First-principles data

RbBe2(BO3)F2 (space group R-3c) by r²SCAN -> shear modulus 39.5 GPa, Young's modulus 95.8 GPa, Poisson ratio 0.21, density 2.95 g/cm³, hydrostatic bulk modulus 33.9 GPa, universal anisotropy index 5.0
Nb2RuZn3 (space group P63/mmc) by r²SCAN -> shear modulus 76.8 GPa, Young's modulus 201 GPa, Poisson ratio 0.31, density 8.96 g/cm³, hydrostatic bulk modulus 176 GPa, universal anisotropy index 0.30
monoclinic Cs2S2O3·H2O (space group C2/m, #12) by r²SCAN -> shear modulus 8.8 GPa, Young's modulus 22.9 GPa, Poisson ratio 0.31, density 3.57 g/cm³, hydrostatic bulk modulus 19.0 GPa, universal anisotropy index 1.4
tetragonal Co2RuGaC (space group P4/mmm, #123) by r²SCAN -> shear modulus 117 GPa, Young's modulus 300 GPa, Poisson ratio 0.28, density 8.91 g/cm³, hydrostatic bulk modulus 226 GPa, universal anisotropy index 0.32
tetragonal La8Ge5P (space group I-4, #82) by r²SCAN -> shear modulus 28.6 GPa, Young's modulus 72.9 GPa, Poisson ratio 0.28, density 6.15 g/cm³, hydrostatic bulk modulus 54.0 GPa, universal anisotropy index 0.10
tetragonal Mg6In2N (space group P4/mmm, #123) by r²SCAN -> shear modulus 35.6 GPa, Young's modulus 88.7 GPa, Poisson ratio 0.24, density 3.78 g/cm³, hydrostatic bulk modulus 57.8 GPa, universal anisotropy index 0.76
tetragonal ZrPd5Al (space group P4/mmm, #123) by r²SCAN -> shear modulus 68.2 GPa, Young's modulus 180 GPa, Poisson ratio 0.32, density 9.63 g/cm³, hydrostatic bulk modulus 165 GPa, universal anisotropy index 0.25
orthorhombic Ag2HgGeSe2S2 (space group Fmm2, #42) by r2SCAN+rVV10 -> shear modulus 13.0 GPa, Young's modulus 36.3 GPa, Poisson ratio 0.40, density 6.05 g/cm³, hydrostatic bulk modulus 58.0 GPa, universal anisotropy index 1.0
hexagonal NbCrGaC (space group P-6m2, #187) by r²SCAN -> shear modulus 88.7 GPa, Young's modulus 227 GPa, Poisson ratio 0.28, density 7.17 g/cm³, hydrostatic bulk modulus 172 GPa, universal anisotropy index 0.16
tetragonal Ca5RhPd4 (space group P4/mmm, #123) by r²SCAN -> shear modulus 23.9 GPa, Young's modulus 63.9 GPa, Poisson ratio 0.33, density 5.76 g/cm³, hydrostatic bulk modulus 64.3 GPa, universal anisotropy index 0.53
Ba8AgO2 (space group C2/c) by r2SCAN+rVV10 -> shear modulus 4.4 GPa, Young's modulus 11.6 GPa, Poisson ratio 0.31, density 3.67 g/cm³, hydrostatic bulk modulus 9.8 GPa, universal anisotropy index 0.38
Sr3Au2Si4 (space group C2/m) by r²SCAN -> shear modulus 39.8 GPa, Young's modulus 99.8 GPa, Poisson ratio 0.25, density 5.91 g/cm³, hydrostatic bulk modulus 65.0 GPa, universal anisotropy index 0.31
rhombohedral Y8GeSe3S3 (space group R-3m, #166) by r²SCAN -> shear modulus 47.6 GPa, Young's modulus 119 GPa, Poisson ratio 0.25, density 5.13 g/cm³, hydrostatic bulk modulus 78.1 GPa, universal anisotropy index 0.51
hexagonal Dy3CuSiS7 (space group P6_3, #173) by r²SCAN -> shear modulus 39.1 GPa, Young's modulus 100 GPa, Poisson ratio 0.28, density 5.57 g/cm³, hydrostatic bulk modulus 75.0 GPa, universal anisotropy index 0.36; vs measured: density = 5.591 g/cm³ (hexagonal, calculated from X-ray cell)
tetragonal Mg3Au2Sn (space group P4/mmm, #123) by r²SCAN -> shear modulus 17.3 GPa, Young's modulus 48.0 GPa, Poisson ratio 0.38, density 8.30 g/cm³, hydrostatic bulk modulus 69.5 GPa, universal anisotropy index 1.4
cubic CrRhZnGa (space group F-43m, #216) by r²SCAN -> shear modulus 69.4 GPa, Young's modulus 181 GPa, Poisson ratio 0.31, density 8.79 g/cm³, hydrostatic bulk modulus 156 GPa, universal anisotropy index 2.5
tetragonal MgCuAu2 (space group P4/mmm, #123) by r²SCAN -> shear modulus 31.0 GPa, Young's modulus 85.7 GPa, Poisson ratio 0.38, density 12.7 g/cm³, hydrostatic bulk modulus 121 GPa, universal anisotropy index 2.4
tetragonal CaSc3Pd4 (space group P4/mmm, #123) by r²SCAN -> shear modulus 36.1 GPa, Young's modulus 96.1 GPa, Poisson ratio 0.33, density 6.62 g/cm³, hydrostatic bulk modulus 95.0 GPa, universal anisotropy index 0.10
Cu2V2O7 (space group Fdd2) by r²SCAN -> shear modulus 30.3 GPa, Young's modulus 81.0 GPa, Poisson ratio 0.33, density 4.03 g/cm³, hydrostatic bulk modulus 67.3 GPa, universal anisotropy index 2.8; vs measured: density = 3.969 g/cm³ (α, single crystal, measured density); Cu2V2O7 (phase not stated): bulk modulus = 64 GPa
orthorhombic Sr2NbO3N (space group Cmcm, #63) by r²SCAN -> shear modulus 72.4 GPa, Young's modulus 184 GPa, Poisson ratio 0.27, density 5.29 g/cm³, hydrostatic bulk modulus 132 GPa, universal anisotropy index 0.13
triclinic C18H4CuF10N2O4 (space group P-1, #2) by r2SCAN+rVV10 -> shear modulus 5.9 GPa, Young's modulus 15.7 GPa, Poisson ratio 0.33, density 2.14 g/cm³, hydrostatic bulk modulus 11.8 GPa, universal anisotropy index 8.3
hexagonal BaAgSb (space group P6_3/mmc, #194) by r2SCAN+rVV10 -> shear modulus 30.2 GPa, Young's modulus 74.3 GPa, Poisson ratio 0.23, density 6.52 g/cm³, hydrostatic bulk modulus 43.6 GPa, universal anisotropy index 0.33
orthorhombic silver sulfide (space group Cmcm, #63) by r²SCAN -> shear modulus 9.3 GPa, Young's modulus 25.7 GPa, Poisson ratio 0.38, density 6.73 g/cm³, hydrostatic bulk modulus 25.6 GPa, universal anisotropy index 2.3; vs measured: Ag2S (α, monoclinic, P21/c): density = 7.3 g/cm³
tetragonal Cs3ZnH5 (space group I4/mcm, #140) by r²SCAN -> shear modulus 8.8 GPa, Young's modulus 21.7 GPa, Poisson ratio 0.23, density 3.75 g/cm³, hydrostatic bulk modulus 13.4 GPa, universal anisotropy index 0.19
hexagonal Ba3IrN3 (space group P6_3/m, #176) by r²SCAN -> shear modulus 30.3 GPa, Young's modulus 77.1 GPa, Poisson ratio 0.27, density 6.72 g/cm³, hydrostatic bulk modulus 56.8 GPa, universal anisotropy index 0.09
cubic CeMg3 (space group Fm-3m, #225) by r²SCAN -> shear modulus 30.5 GPa, Young's modulus 71.7 GPa, Poisson ratio 0.18, density 3.45 g/cm³, hydrostatic bulk modulus 37.0 GPa, universal anisotropy index 0.81
orthorhombic Sc7Pt2Se2 (space group Imm2, #44) by r²SCAN -> shear modulus 41.7 GPa, Young's modulus 108 GPa, Poisson ratio 0.30, density 6.30 g/cm³, hydrostatic bulk modulus 88.6 GPa, universal anisotropy index 0.38
PrAg2Ge2 (space group I4/mmm) by r²SCAN -> shear modulus 48.0 GPa, Young's modulus 122 GPa, Poisson ratio 0.27, density 8.13 g/cm³, hydrostatic bulk modulus 89.9 GPa, universal anisotropy index 0.17
monoclinic C2H7NO3S (space group P2_1/c, #14) by r2SCAN+rVV10 -> shear modulus 10.2 GPa, Young's modulus 26.6 GPa, Poisson ratio 0.31, density 1.82 g/cm³, hydrostatic bulk modulus 20.4 GPa, universal anisotropy index 2.2
SmCrO4 (space group I4122) by r2SCAN+U -> shear modulus 45.0 GPa, Young's modulus 121 GPa, Poisson ratio 0.35, density 5.31 g/cm³, hydrostatic bulk modulus 130 GPa, universal anisotropy index 3.6
rutile-type silica by r²SCAN -> shear modulus 226 GPa, Young's modulus 546 GPa, Poisson ratio 0.21, density 4.27 g/cm³, hydrostatic bulk modulus 303 GPa, universal anisotropy index 0.64; vs measured: shear modulus = 220 GPa (stishovite), Young's modulus = 531 GPa (ultrasonic sound velocities), Poisson's ratio = 0.217 (single crystal, Hill average of measured single-crystal constants), density = 4.287 g/cm³ (stishovite, calculated from cell), bulk modulus = 306 GPa (stishovite, isothermal)
monoclinic PdCu5Zn4 (space group C2/m, #12) by r²SCAN -> shear modulus 43.3 GPa, Young's modulus 118 GPa, Poisson ratio 0.36, density 9.03 g/cm³, hydrostatic bulk modulus 142 GPa, universal anisotropy index 2.9